First-principles data

The (0 1 0) surface of brannerite V₂CdO₆ (7.1 Å thin film) was studied in DFT (PBE), where its electron affinity equals 4.7 eV.

The (100) surface of Na3AsSe4 (P-421c) (18.6 Å film) was studied in DFT (PBE), where its electron affinity equals 4.8 eV.

A sheet of HfZr2Se6 (R-3) (4 layers) was studied in HSE06@PBE, where its electron affinity equals 4.8 eV.

Within DFT (PBEsol), the (1 0 0) surface of AuPS₄ (I-4) (9.8 Å thin film) is found to have an electron affinity of 5.0 eV.

Within PBE+D3, a two-dimensional (2D) nanosheet of GaInSe₂ (R3m) (2 layers thick) (remark: doubtful) is found to have an electron affinity of 4.3 eV.

The (1 0 0) surface of Al₂Ga₃PSb₄ (Imm2) (8.5 Å thin film) was studied in DFT (PBEsol), where its electron affinity equals 4.3 eV.

The (0 1 0) surface of Al₂GaP₂As (Imm2) (7.8 Å thin film) was studied in DFT (LDA), where its electron affinity equals 4.5 eV.

Within vdW-DF, the (1 0 0) surface of Sn₂SSe (Pmn2₁) (8.2 Å thin film) is found to have an electron affinity of 4.1 eV.

The (10-10) surface of wurtzite GaN (8.3 Å thin film) was studied in DFT (PBE), where its electron affinity equals 4.0 eV. Experimentally, it has an electron affinity of 4.06 eV ((10-10) face, scanning tunnelling spectroscopy in vacuum).

A two-dimensional (2D) nanosheet of InBi₂SbTe₆ (Cm) (1-layer) was studied in r²SCAN+D3(BJ) (remark: doubtful), where its electron affinity equals 4.5 eV.

Within r²SCAN+rVV10, the (001) surface of NaMgF3 (Pnma) (8.0 Å film) is found to have an electron affinity of 1.7 eV.

Within HSE03, a sheet of SnPt3S2Se6 (remark: doubtful) is found to have an electron affinity of 4.6 eV.